At the HSE level, Y₃BiS₆ in No. 6 shows a calculated smallest direct gap of 2.63 eV. According to HSE, Cs₃LuCl₆ in No. 14 has a calculated smallest direct gap of 6.54 eV, a theoretical density of 3.37 g cm⁻³ and a decomposition energy (negative if stable) of -11 meV/atom. At the HSE level, Cs₂RbAg₃ in No. 164 shows a calculated smallest direct gap of 1.36 eV. At the r²SCAN level, Rb₂MgVCl₆ in No. 51 shows a calculated smallest direct gap of 2.72 eV. According to HSE, AgAuS in No. 4 has a calculated smallest direct gap of 2.09 eV. According to HSE, Cs₃PtO₃I in No. 176 has a calculated smallest direct gap of 2.95 eV. At the r²SCAN+rVV10 level, NaLa₆FeI₁₂ in No. 148 shows a calculated smallest direct gap of 1.20 eV. According to HSE, RbHgF₃ in No. 123 has a calculated smallest direct gap of 5.17 eV. At the HSE level, Rb₃Ca₂F₇ in No. 139 shows a calculated smallest direct gap of 8.29 eV. At the HSE level, LiCN (lithium cyanide) in No. 186 shows a calculated smallest direct gap of 6.68 eV and a theoretical density of 1.27 g cm⁻³. In the lab, LiCN (Pnma) shows a density of 1.075 g/cm³ (298 K). According to HSE, Sr₂Ti₃O₈ in No. 12 has a calculated smallest direct gap of 4.66 eV. At the HSE level, Lu₂O₂S (lutetium oxysulfide) in No. 62 shows a calculated smallest direct gap of 3.90 eV. Measurements on Lu2O2S (P-3m1) find a band gap of 4.48 eV (powder, diffuse reflectance).